Simulation summary

Q: What does r2SCAN give for Ag(Cd) (next to 1 S and 3 Te) in Cd3STe2 (No. 156) (doped with 8.33% silver)?
A: The lattice constant a is 4.431 Å, the lattice constant c is 11.07 Å, the mean distance from the doped site to its 4 nearest neighbours is 2.696 Å and the change in volume per atom is -1.242 %.

Task: estimate the r2SCAN result for MgZn2S3 (P31m).
Answer: lattice constant a 6.711 Å and lattice constant c 6.325 Å

Q: What does r2SCAN+D3(BJ) give for HgVO3 (No. 2)?
A: The lattice constant a is 3.568 Å, the lattice constant b is 4.715 Å, the lattice constant c is 8.618 Å, the density is 7.000 g/cm³, the mean distance to the nearest neighbour is 1.783 Å and the mean spacing of the layers is 4.049 Å.
When HgVO3 (P-1) is measured, a = 3.592, b = 4.752, c = 8.588 Å (single crystal, single-crystal X-ray diffraction, on the paper's own axes).

Task: estimate the HSE06 result for InGa5P6 (No. 25).
Answer: lattice constant a 3.911 Å, lattice constant b 11.76 Å and lattice constant c 5.535 Å

Task: estimate the r2SCAN result for Ag2SnSe3 (No. 8).
Answer: lattice constant a 7.447 Å, lattice constant b 12.80 Å and lattice constant c 7.030 Å

Task: estimate the r2SCAN result for W substituting for Nb (next to 2 Au and 12 Nb) in Nb3Au2 (I4/mmm) (16.7% W).
Answer: lattice constant a 3.373 Å, lattice constant c 15.30 Å, mean distance from the doped site to its 14 nearest neighbours 3.013 Å and change in volume per atom -1.572 %

Q: What does r2SCAN give for O(S) in stannite-type AZTS (1/16 substitution)?
A: The lattice constant a is 5.429 Å, the lattice constant c is 12.11 Å, the mean distance from the doped site to its 4 nearest neighbours is 2.206 Å and the change in volume per atom is -2.647 %.

Q: What does r2SCAN give for Sr4Ga12Al15Si (No. 44)?
A: The lattice constant a is 9.052 Å, the lattice constant b is 9.085 Å and the lattice constant c is 15.69 Å.

Task: estimate the r2SCAN result for Tl substituting for In in LaInAl (Pnma) (25% Tl).
Answer: lattice constant a 7.641 Å, lattice constant b 4.650 Å, lattice constant c 8.875 Å, mean distance from the doped site to its 4 nearest neighbours 2.923 Å and change in volume per atom 0.352 %

Q: What does r2SCAN give for Li(Au) (next to 9 Au and 3 Cu) in Au5Cu (No. 189) (1/30 substitution)?
A: The lattice constant a is 4.949 Å, the lattice constant c is 4.699 Å, the mean distance from the doped site to its 12 nearest neighbours is 2.826 Å and the change in volume per atom is -0.705 %.

Task: estimate the r2SCAN result for Pt3Cu2 (No. 83).
Answer: lattice constant a 6.118 Å and lattice constant c 3.717 Å

Q: What does r2SCAN give for CuCd6InO8 (No. 111)?
A: The lattice constant a is 5.167 Å and the lattice constant c is 9.324 Å.

Q: What does PBEsol give for CsCl-type uranium monoantimonide?
A: The lattice constant a is 3.666 Å, the density is 12.12 g/cm³, the mean distance to the nearest neighbour is 3.175 Å and the shortest distance between two atoms is 3.175 Å.
In the lab, USb (NaCl type, Fm-3m) shows a density of 9.98 g/cm³.

Q: What does HSE06 give for RbAuS2 (No. 127)?
A: The lattice constant a is 7.876 Å, the lattice constant c is 3.537 Å, the density is 5.246 g/cm³, the mean distance to the nearest neighbour is 2.647 Å and the mean distance from Rb to its 14 nearest neighbours is 3.642 Å.

Task: estimate the r2SCAN result for Zn substituting for Pd in Ca4PdAg (P4/mcc) (1 in 4).
Answer: lattice constant a 7.336 Å, lattice constant c 6.631 Å, mean distance from the doped site to its 10 nearest neighbours 3.183 Å and change in volume per atom 1.141 %

Q: What does r2SCAN give for Ni(Fe) (site 2 of 2) in Fe2CoPt3 (No. 123) (doped with 12.5% nickel)?
A: The lattice constant a is 2.708 Å, the lattice constant c is 22.34 Å, the mean distance from the doped site to its 12 nearest neighbours is 2.669 Å and the change in volume per atom is -0.374 %.

Task: estimate the r2SCAN result for F substituting for O (site 1 of 3) in CuB2SnO6 (P-1) (1 in 18).
Answer: lattice constant a 4.848 Å, lattice constant b 4.718 Å, lattice constant c 5.978 Å, mean distance from the doped site to its nearest neighbour 1.415 Å and change in volume per atom 2.586 %

Q: What does HSE06 give for CsHg2GaTe4 (No. 23)?
A: The lattice constant a is 7.190 Å, the lattice constant b is 9.190 Å, the lattice constant c is 9.960 Å, the density is 5.622 g/cm³, the mean distance to the nearest neighbour is 2.814 Å and the shortest distance between two atoms is 2.642 Å.

Task: estimate the r2SCAN result for Zr3IrRh2Zn3 (No. 157).
Answer: lattice constant a 7.235 Å and lattice constant c 3.322 Å

Task: estimate the r2SCAN result for Sb(Bi) (6-fold site) in Li4Ba3Bi4 (No. 12) (1/12 substitution).
Answer: lattice constant a 9.357 Å, lattice constant b 16.80 Å, lattice constant c 5.100 Å, mean distance from the doped site to its 6 nearest neighbours 2.990 Å and change in volume per atom -0.422 %

Task: estimate the r2SCAN result for N(P) (site 1 of 5) in InGa7P5As3 (No. 6) (1/10 substitution).
Answer: lattice constant a 6.784 Å, lattice constant b 3.911 Å, lattice constant c 12.97 Å, mean distance from the doped site to its 4 nearest neighbours 2.103 Å and change in volume per atom -2.959 %

Q: What does r2SCAN give for Sb(Cu) in stannite-type Cu2ZnSiTe4 (1/8 substitution)?
A: The lattice constant a is 6.088 Å, the lattice constant c is 12.04 Å, the mean distance from the doped site to its 4 nearest neighbours is 2.970 Å and the change in volume per atom is 4.965 %.

Q: What does r2SCAN give for Ge(Si) (site 6 of 8) in Mo2Co2Ni3Si8 (No. 160) (1/24 substitution)?
A: The lattice constant a is 3.774 Å, the lattice constant c is 48.93 Å, the mean distance from the doped site to its 10 nearest neighbours is 2.664 Å and the change in volume per atom is 0.374 %.

Task: estimate the r2SCAN result for Hf2NbMo3 (No. 166).
Answer: lattice constant a 5.350 Å and lattice constant c 13.31 Å